Simulation summary

1. SrCuIrO6 (C2): DFT-r2SCAN largest on-site spin moment (sphere-integrated) 0.55 μB
2. LaFe2AsN (#63): DFT-r2SCAN largest on-site spin moment (sphere-integrated) 2.60 μB, energy of the lowest competing magnetic order relative to the lowest altermagnetic order -27 meV per magnetic atom [measured: ordered moment = 1.7 μB (for Fe, neutron powder diffraction at 300 K)]